First-principles data

| Compound | Space group | Case | Theory | Remark | Result | experimental value |
|---|---|---|---|---|---|---|
| Na2SrGeS4 | I-42m | - | MS2 | - | calculated band gap Eg 3.05 eV | Na2SrGeS4 (R3c): band gap = 3.8 eV (powder, optical absorption edge) |
| TiSnSe4 | P3m1 | -1% biaxial strain in the (0001) plane | PET-MAD-S 1.6+D3(BJ) (machine-learned potential) | - | cell volume per atom 23.9 A^3/atom | - |
| HgZnTe2 | R3m | +2.4% biaxial strain in the (11-20) plane | MACE-MPA-0 (machine-learned potential) | - | strain energy 8.430 meV/atom; ⟨σ∥⟩ (tension positive) 1.655 GPa | - |
| Li2AgF3 | P63/mcm | - | r2SCAN | - | calculated minimum vertical band gap 2.409 eV | - |
| AgCuS | Cmcm | - | PBEsol | - | cell volume per atom 17.6 A^3/atom | volume = 18.00 Å³/atom (diffraction) |
| NaLiS2 | P63/mmc | +2.25% biaxial strain in the (0001) plane | r2SCAN | - | harmonic mean of the directional hole effective masses 0.862 m_e; strain energy 4.927 meV/atom; ⟨σ∥⟩ (tension positive) 1.745 GPa | - |
| cubic perovskite PbSnO3 | Pm-3m | - | GW (G₀W₀@PBE) | - | calculated band gap Eg 2.74 eV | PbSnO3 (Fd-3m): band gap = 2.8 eV (powder, UV-vis diffuse reflectance) |
| Sc4AlN5 | Immm | +4.5% biaxial strain in the (001) plane, other dimensions held | r2SCAN | - | strain energy 68.35 meV/atom; ⟨σ∥⟩ (tension positive) 20.46 GPa | - |
| Gd11Ni4Ag9 | Cmmm | - | PBE+U | - | cell volume per atom 22.9 A^3/atom | - |
| AgBiNCl | R3m | - | rev-vdW-DF2 | - | harmonic mean of the directional hole effective masses 0.601 m_e | - |
| Cd3ZnTe2Se2 | Amm2 | - | LDA | - | calculated band gap Eg 0.19 eV | - |
| PtPdSe4 | P21/c | - | rev-vdW-DF2 | - | a-axis length 7.809 Å; cell parameter along the b axis 5.784 Å; c-axis lattice parameter 5.921 Å; density ρ 7.668 g/cc; mean nearest-neighbour distance 2.448 Å; interaxial angle β in the conventional cell 91.11 deg | - |
| Cr2OSe | R-3m | on the lattice of Mn2OSe | PBE+U | - | calculated band gap Eg 0.00 eV | - |
| InAlB2As4 | R3m | - | PET-MAD-S 1.6 (machine-learned potential) | - | C44 39.44 GPa; VRH Poisson's ratio 0.262; empirical Vickers hardness estimate 7.037 GPa; speed of sound (longitudinal, polycrystalline) 5.391 km s⁻¹; vt (polycrystal) 3.060 km s⁻¹; θD from elastic constants 377.5 K | - |
| Mn2BiCl | P4mm | - | rev-vdW-DF2 | - | maximum spin magnetic moment on a single atom 3.392 μ_B | - |
| Ta2O5 | Cmmm | at 5 GPa | PET-MAD-S 1.6 (machine-learned potential) | - | cell volume per atom 13.5 A^3/atom | Ta2O5 (Pmmm) at ambient pressure: volume = 12.73 Å³/atom (diffraction) |
| MgZnCo4O8 | F-43m | - | SevenNet-0+D3(BJ) (machine-learned potential) | - | lowest zone-center optical phonon frequency (negative if imaginary) 147.3 cm-1 | - |
| Pb2ZrSnO6 | P4/mmm | - | PBEsol | - | calculated band gap Eg 2.34 eV | - |
| MoAl5 | P6322 | - | r2SCAN | - | cell volume per atom 15.1 A^3/atom | volume = 15.43 Å³/atom (diffraction) |
| TlBi | R-3m | - | r2SCAN | - | D(E) averaged from about 0.2 eV below to about 0.2 eV above EF 0.556 states/eV per atom | - |
| Pb2SnTi3O9 | P4/mmm | - | PBE | doubtful: it includes the strain energy of another functional's geometry | heat of formation -2.41 eV/atom | - |
| TaInS2 | P-6m2 | +1.5% uniaxial strain along [1-100], other dimensions held | PBE | - | D(E) averaged from about 0.2 eV below to about 0.2 eV above EF 0.319 states/eV per atom; mean magnitude of the group velocity on the Fermi surface 5.103 10⁵ m/s; strain energy 2.189 meV/atom; uniaxial tensile stress (negative in compression) 2.063 GPa | - |
| Mg3ZnO4 | P4/mmm | - | LDA | - | lowest zone-center optical phonon frequency (negative if imaginary) 151.9 cm-1; average high-frequency dielectric constant 3.570; mean long-wavelength refractive index 1.889; birefringence Δn (ne − no) -0.026 | - |
| Cs5RbBr6 | P2/m | - | HSE06 | - | calculated band gap Eg 5.35 eV | - |